Calculated properties

Formula; Symmetry; Theory; Result; experiment
La3LuSe6; Pnnm; vdW-DF-cx; "lattice constant a 14.579 Å; lattice constant b 17.507 Å; lattice constant c 4.142 Å"; a = 14.62, b = 17.574, c = 4.154 Å (single crystal, 193 K, single-crystal X-ray diffraction, on the paper's own axes)
SmScO3; Pnma; optB88-vdW; "lattice constant a 5.795 Å; lattice constant b 7.981 Å; lattice constant c 5.529 Å"; a = 5.762, b = 7.967, c = 5.534 Å (diffraction, on the paper's own axes)
orthorhombic mercuric sulfate; Pmn2₁, orthorhombic; PBE; "lattice constant a 6.541 Å; lattice constant b 5.052 Å; lattice constant c 5.078 Å"; a = 6.581, b = 4.785, c = 4.821 Å (diffraction, on the paper's own axes)
magnesite (magnesium carbonate); R3̄c, rhombohedral; rev-vdW-DF2; "lattice constant a 4.664 Å; lattice constant c 14.994 Å"; a = 4.62, c = 14.99 Å (magnesite)